Formula & Symmetry & System & Functional & Theoretical smallest valence-to-conduction band gap at the same k-point [eV] & experimental value \\
\hline
CsPbTlBr$_6$(11$\bar{2}$0) surface & P312, No. 149 & d$_{slab}$ = 7.5 Å & PBEsol+D3(BJ) & 1.849 & - \\
CdCN$_2$ & R$\bar{3}$m, No. 166 & - & HSE06 & 3.675 & - \\
CuIn$_2$PSe$_2$(1 0 0) surface & I$\bar{4}$m2, No. 119 & d$_{slab}$ = 4.1 Å & HSE12 & 1.714 & - \\
In$_3$AlAs$_2$Sb$_2$ & P3m1, No. 156 & - & HSE06 & 0.153 & - \\
Pb4 S1 Se1 Te2 & Cm & (010) face, 4.4 Å thick & sX-LDA & 1.587 & - \\
ordered Mg$_{0.2}$Cd$_{0.8}$Se(1 0 0) surface & I$\bar{4}$, No. 82 & d$_{slab}$ = 14.4 Å & HSE06 & 1.544 & - \\
CsNaTe(1 0 0) surface & P4/nmm, No. 129 & d$_{slab}$ = 13.1 Å & HISS & 2.764 & - \\
Mg$_3$BN$_3$(1 1 0) surface & P4/mmm, No. 123 & d$_{slab}$ = 8.7 Å & HSE12s & 2.030 & - \\
Bi$_2$Se$_3$(0001) surface & R$\bar{3}$c, No. 167 & d$_{slab}$ = 9.7 Å & MS-PBEl & 1.045 & bulk Bi2Se3 (trigonal layered, R-3m): band gap = 0.2 eV (optical measurement) \\
MgY$_2$Te$_4$(1 1 0) surface & C2/m, No. 12 & d$_{slab}$ = 12.2 Å & BEEF-vdW & 1.512 & - \\
ordered Cs$_{0.2}$Rb$_{0.8}$Br(0 1 0) surface & Immm, No. 71 & d$_{slab}$ = 10.4 Å & HSE12s & 5.367 & - \\
CsGeBiBr$_6$(11$\bar{2}$0) surface & P312, No. 149 & d$_{slab}$ = 10.9 Å & HSE06 & 3.564 & - \\